First-principles data

1. SnHg₂Br₆, 2D sheet: HSE calculated band gap 2.4 eV
2. orthorhombic PbGe₃S₂Se₂ (Imm2): rev-vdW-DF2 volume 24 Å³ per atom
3. cubic CoSi (Fm3̄m): DFT-LDA (remark: doubtful: it includes the strain energy of another functional's geometry) energy relative to the P213 structure 762.9 meV/atom
4. orthorhombic SbBN₂ (Pmma): rev-vdW-DF2 volume 13 Å³ per atom
5. tetragonal Pd₃Pt₃Fe₂ (P4mm): EAM (force field) volume 14 Å³ per atom
6. tetragonal Hf₂GeSiO₈ (I4̄), -0.8% isotropic strain within the (001) plane: SevenNet-l3i5 (machine-learned potential) energy relative to the unstrained cell 1.781 meV/atom, mean in-plane stress, positive in tension -3.502 GPa
7. hexagonal WTiGe (P6̄2m), pressurized to 6 GPa: r²SCAN density of states within about 0.2 eV of the Fermi level 0.762 states/eV per atom
8. ThCr2Si2-type BaPd2As2 (I4/mmm), +3.6% biaxial strain in the (001) plane: SCAN density of states within about 0.2 eV of the Fermi level 0.420 states/eV per atom
9. hexagonal Co₃Zr₃Ge₂Si (P6̄2m): GGA-PBEsol density of states within about 0.2 eV of the Fermi level 0.763 states/eV per atom, spin polarisation near the Fermi level 4.48 %, largest spin moment on one atom 0.235 μB
10. Hf2ZrS6, sheet, +0.75% biaxial strain in its plane: GGA-PBE (remark: doubtful) electron effective mass 0.47 electron masses
11. hexagonal CdPbSSe (P6̄m2), pressurized to 6 GPa: PBEsol+D3(BJ) volume 27 Å³ per atom
12. hexagonal Co₃OsLa₂ (P6₃/mmc): GGA-PBE volume 17 Å³ per atom
13. trigonal AlGaInP₃ (P3m1): GGA-PBE (remark: doubtful) static dielectric constant 13
14. W4Se5Te3 (P3m1), -1.5% uniaxial strain along [1-100]: r²SCAN+rVV10 (remark: doubtful) electron effective mass 0.44 electron masses
15. trigonal V₄NbGd (P3̄m1): PBE+U magnetic moment 1.2 μB per atom
16. GeSnS₂Se₂, 2D sheet, with the lattice vectors of ZrSnS₂Se₂: GGA-PBEsol lowest optical phonon at the zone centre (negative if imaginary) 70.50 cm⁻¹
17. orthorhombic WSeTe (Pnma): rev-vdW-DF2 formation energy -0.3 eV per atom
18. cuprite (Cu₂O), +2.4% isotropic strain within the (111) plane: PW91 energy relative to the unstrained cell 2.376 meV/atom, mean in-plane stress, positive in tension 1.411 GPa
19. WMo7N8 (Cm), -3% biaxial strain in the (010) plane: r²SCAN longest distance from Mo to its first shell of neighbours 2.222 Å, strain normal to the (010) plane 3.213 %
20. tetragonal PbSnSi₂Ge₄ (I4̄), +2% biaxial (001) strain at constant perpendicular cell length: GGA-PBEsol energy relative to the unstrained cell 8.212 meV/atom, mean in-plane stress, positive in tension 2.527 GPa
21. tetragonal TaLuN₂F₂ (P4̄m2): SevenNet-0 (machine-learned potential) (remark: without LO-TO splitting) highest zone-center phonon 605 cm⁻¹
22. tetragonal NiBaS₂ (P4/nmm), under uniaxial strain of -1% in the [001] direction: GGA-PBE volume 22 Å³ per atom; vs lab value: unstrained NiBaS2 (P4/nmm): volume 21.82 Å³/atom (diffraction)
23. Mg3Hf2O7 (Cmc21), +4.5% biaxial strain in the (001) plane: GGA-PBEsol electron effective mass 0.40 electron masses
24. CaH₂O₂, 2D sheet, both in-plane lattice constants changed by +0.75%: GGA-PBE (remark: without LO-TO splitting) highest zone-center phonon 3792 cm⁻¹